Q: What does HSE06+D3(BJ) give for Sn$_{3}$SeS$_{5}$ (R3, rhombohedral) (-2.25% uniaxial strain along [11-20], other dimensions held) (remark: without LO-TO splitting)?
A: The highest-frequency Γ mode without LO–TO splitting is 355 cm-1.

Q: What does PET-MAD-S 1.6 (machine-learned potential) give for Pb$_{2}$ZnSe$_{2}$Te (P-3m1, trigonal) (remark: without LO-TO splitting)?
A: The highest-frequency Γ mode without LO–TO splitting is 163 cm-1.

Task: estimate the HISS result for Y2In2GaN5 (R-3m) (remark: without LO-TO splitting).
Answer: highest-frequency Γ mode without LO–TO splitting 651 cm-1

Q: What does PET-OMAD-S (machine-learned potential) give for C54 TiGe$_{2}$ (Fddd, orthorhombic) (remark: without LO-TO splitting)?
A: The highest-frequency Γ mode without LO–TO splitting is 310 cm-1.

Q: What does r²SCAN+D3(BJ) give for BiSb$_{3}$STe$_{5}$ (Pm, monoclinic) (remark: without LO-TO splitting)?
A: The highest-frequency Γ mode without LO–TO splitting is 184 cm-1.

Q: What does r²SCAN+D3(BJ) give for Ba2InO3Br (P4/nmm) (remark: without LO-TO splitting)?
A: The highest-frequency Γ mode without LO–TO splitting is 583 cm-1.

Task: estimate the PET-OMat-S (machine-learned potential) result for AgCu2AuSn2 (I4mm) (remark: without LO-TO splitting).
Answer: highest-frequency Γ mode without LO–TO splitting 168 cm-1

Task: estimate the PBEsol result for Sr$_{3}$PbS$_{4}$ (Pmmm, orthorhombic) (on the lattice of Sr3PbSe4) (remark: without LO-TO splitting).
Answer: highest-frequency Γ mode without LO–TO splitting 209 cm-1

Q: What does PET-MAD-S 1.6+D3(BJ) (machine-learned potential) give for Cs$_{2}$RbTlF$_{4}$ (P2/m, monoclinic) (remark: without LO-TO splitting)?
A: The highest-frequency Γ mode without LO–TO splitting is 237 cm-1.

Q: What does PET-MAD-S 1.6 (machine-learned potential) give for Mg2CdSc6In3 (C2/m) (remark: without LO-TO splitting)?
A: The highest-frequency Γ mode without LO–TO splitting is 281 cm-1.

Task: estimate the LDA result for AgHSe (Aem2) (+3% biaxial strain in the (100) plane) (remark: without LO-TO splitting).
Answer: highest-frequency Γ mode without LO–TO splitting 2026 cm-1

Task: estimate the r²SCAN result for 2H delafossite AgAlO$_{2}$ (+2.25% uniaxial strain along [1-100]) (remark: without LO-TO splitting).
Answer: highest-frequency Γ mode without LO–TO splitting 798 cm-1
When unstrained AgAlO2 (3-layer polytype, R-3m) is measured, the highest zone-centre phonon is 711 cm⁻¹ (powder, Raman).

Task: estimate the PET-OMAD-S (machine-learned potential) result for Ti3Mn (Immm) (remark: without LO-TO splitting).
Answer: highest-frequency Γ mode without LO–TO splitting 286 cm-1

Task: estimate the PBEsol result for CsRbLiInH$_{6}$ (P3m1, trigonal) (+1.6% biaxial strain in the (0001) plane, other dimensions held) (remark: without LO-TO splitting).
Answer: highest-frequency Γ mode without LO–TO splitting 1319 cm-1

Task: estimate the PBEsol+D3(BJ) result for gamma-InSe (R3m, rhombohedral) (remark: without LO-TO splitting).
Answer: highest-frequency Γ mode without LO–TO splitting 237 cm-1
In experiments on InSe (R3m), the highest zone-centre phonon is 227 cm⁻¹ (gamma (layered), Raman).

Q: What does HSE06 give for MgGeP$_{2}$ (I-42d, tetragonal) (+2% biaxial strain in the (100) plane) (remark: without LO-TO splitting)?
A: The highest-frequency Γ mode without LO–TO splitting is 383 cm-1.

Task: estimate the HSE06 result for CaF2 (Fm-3m) (remark: without LO-TO splitting).
Answer: highest-frequency Γ mode without LO–TO splitting 319 cm-1
Measurements on it find a highest zone-centre phonon of 320 cm⁻¹ (fluorite, Raman spectroscopy).

Q: What does r²SCAN give for ordered HgSe$_{0.75}$Te$_{0.25}$ (R3m, rhombohedral) (on the lattice of Cd4Se3Te) (remark: without LO-TO splitting)?
A: The highest-frequency Γ mode without LO–TO splitting is 177 cm-1.

Task: estimate the PET-OMat-S (machine-learned potential) result for LiMgHgBi (F-43m, cubic) (remark: without LO-TO splitting).
Answer: highest-frequency Γ mode without LO–TO splitting 193 cm-1

Q: What does r²SCAN+rVV10 give for Ca$_{2}$TeI$_{2}$ (R-3m, rhombohedral) (on the lattice of Sr2TeI2) (remark: without LO-TO splitting)?
A: The highest-frequency Γ mode without LO–TO splitting is 201 cm-1.

Task: estimate the PBEsol result for AgCuHgSnS$_{4}$ (I-4, tetragonal) (+1.5% biaxial strain in the (100) plane) (remark: without LO-TO splitting).
Answer: highest-frequency Γ mode without LO–TO splitting 325 cm-1

Q: What does r²SCAN give for alpha-Ti (remark: without LO-TO splitting)?
A: The highest-frequency Γ mode without LO–TO splitting is 171 cm-1.

Task: estimate the PBEsol result for Cd2MgS2Te (P3m1) (remark: without LO-TO splitting).
Answer: highest-frequency Γ mode without LO–TO splitting 297 cm-1

Task: estimate the PBEsol result for TiNbRu$_{3}$Ga (Amm2, orthorhombic) (-1.5% uniaxial strain along [001]) (remark: without LO-TO splitting).
Answer: highest-frequency Γ mode without LO–TO splitting 285 cm-1

Q: What does PET-MAD-S 1.6+D3(BJ) (machine-learned potential) give for TiSn$_{3}$S$_{3}$Se$_{5}$ (P3m1, trigonal) (+1.6% uniaxial strain along [1-100], other dimensions held) (remark: without LO-TO splitting)?
A: The highest-frequency Γ mode without LO–TO splitting is 335 cm-1.

Task: estimate the r²SCAN result for LuRhPtAu (Pmmm) (remark: without LO-TO splitting).
Answer: highest-frequency Γ mode without LO–TO splitting 170 cm-1

Q: What does WC give for PdPtH$_{6}$ (R-3, rhombohedral) (remark: without LO-TO splitting)?
A: The highest-frequency Γ mode without LO–TO splitting is 1979 cm-1.

Task: estimate the r²SCAN result for In2Ga2AsSbP2 (Pm) (at 1 GPa) (remark: without LO-TO splitting).
Answer: highest-frequency Γ mode without LO–TO splitting 362 cm-1

Q: What does PBEsol give for Ni3Sn (P63/mmc) (+2.4% uniaxial strain along [1-100], other dimensions held) (remark: without LO-TO splitting)?
A: The highest-frequency Γ mode without LO–TO splitting is 265 cm-1.

Q: What does PBEsol give for Mo$_{6}$SiAs (Pm-3, cubic) (remark: without LO-TO splitting)?
A: The highest-frequency Γ mode without LO–TO splitting is 321 cm-1.

Q: What does PET-OMAD-S (machine-learned potential) give for ordered GaP$_{0.8}$As$_{0.2}$ (Imm2, orthorhombic) (remark: without LO-TO splitting)?
A: The highest-frequency Γ mode without LO–TO splitting is 371 cm-1.

Q: What does PBEsol give for HfInSe (P4/nmm, tetragonal) (remark: without LO-TO splitting)?
A: The highest-frequency Γ mode without LO–TO splitting is 228 cm-1.